Computed values

rigid-ion Morse (force field) predicts that SrSnO3 (P4/mbm) (+1.6% biaxial strain in the (001) plane) has an atomic volume of 13.7 Å3/atom. As measured, unstrained SrSnO3 (Pnma) has a volume of 13.13 Å³/atom (diffraction). PET-OMAD-S (machine-learned potential) predicts that AlCoRuTa (P4mm) has an atomic volume of 13.6 Å3/atom. optB88-vdW predicts that GeSc2Te4 (I-4m2) has an atomic volume of 29.8 Å3/atom. PBE predicts that MnFeCoNi (P2/m) (-1.5% biaxial strain in the (001) plane) has an atomic volume of 10.8 Å3/atom.